CsCl-type CuSc
functional: r2SCAN meta-GGA
formation enthalpy: -0.27 eV/atom

Ba₂Bi₃O₁₂Ta in P-31m, trigonal
functional: r²SCAN+rVV10
formation enthalpy: -1.96 eV/atom

TlAgZnGeS4 in I-4
functional: r²SCAN+rVV10
formation enthalpy: -0.50 eV/atom

Ca₂F₁₈Na₃Th₃ in Im-3m, cubic
functional: r²SCAN+rVV10
formation enthalpy: -4.02 eV/atom

MgS₅Zn₄ in Imm2, orthorhombic
functional: r2SCAN meta-GGA
formation enthalpy: -1.09 eV/atom

Al2TaMo2N6 in Cmcm
functional: r2SCAN meta-GGA
formation enthalpy: -1.04 eV/atom

BaI₂ in Pnnm, orthorhombic
functional: HSE06 hybrid DFT
formation enthalpy: -1.99 eV/atom
experiment: BaI2 (Pnma): formation enthalpy = -602 kJ/mol (298 K)

Cu₂MgNi₃ in R3m, rhombohedral
functional: r2SCAN meta-GGA
formation enthalpy: 0.02 eV/atom

CuK in Fm-3m, cubic, without spin polarization
functional: r2SCAN meta-GGA
formation enthalpy: 0.65 eV/atom

AgBe2AlO4 in R-3m
functional: HSE06 hybrid DFT
formation enthalpy: -2.42 eV/atom

zinc-blende GaP in F-43m
functional: r2SCAN meta-GGA
formation enthalpy: -0.53 eV/atom
experiment: formation enthalpy = -24.8 kcal/mol (sphalerite, 298 K, from cell with red phosphorus, emf)

As₃O₁₂SbSr₂ in P6₃/mcm, hexagonal
functional: HSE06 hybrid DFT
formation enthalpy: -1.84 eV/atom

Y2Ge3S3Br3 in P-31m
functional: r2SCAN meta-GGA
formation enthalpy: -1.38 eV/atom

CaTi5O11 in Pnma
functional: r2SCAN meta-GGA
formation enthalpy: -3.36 eV/atom

IrOsSSbSeTe in Pc, monoclinic, without spin polarization
functional: r²SCAN+rVV10
formation enthalpy: -0.36 eV/atom

I₂NiSe₆ in P-1, triclinic
functional: r²SCAN+rVV10
formation enthalpy: -0.07 eV/atom

C₈Hf₁₂Sb₉ in R-3m, rhombohedral
functional: r2SCAN meta-GGA
formation enthalpy: -0.72 eV/atom

O₇Sn₃Zn in P-1, triclinic
functional: r2SCAN meta-GGA
formation enthalpy: -1.78 eV/atom

AsFr₃Se₃W in Pnma, orthorhombic
functional: r2SCAN meta-GGA
formation enthalpy: -0.94 eV/atom

SrPdF6 in R-3
functional: r2SCAN meta-GGA
formation enthalpy: -2.55 eV/atom

GeS₂ in I2₁2₁2₁, orthorhombic
functional: r²SCAN+rVV10
formation enthalpy: -0.37 eV/atom
experiment: GeS2 (P21/c): formation enthalpy = -125 kJ/mol (at 298 K, by fluorine bomb calorimetry)

K₂O₄SnZn in I-4, tetragonal
functional: HSE06 hybrid DFT
formation enthalpy: -1.57 eV/atom

IrMgRuV in Pmma, orthorhombic
functional: r2SCAN meta-GGA
formation enthalpy: -0.44 eV/atom

O₃P₂ in P2₁/c, monoclinic
functional: r2SCAN meta-GGA
formation enthalpy: -1.62 eV/atom
experiment: P4O6 (P21/m): formation enthalpy = -1640 kJ/mol (298 K, relative to white phosphorus)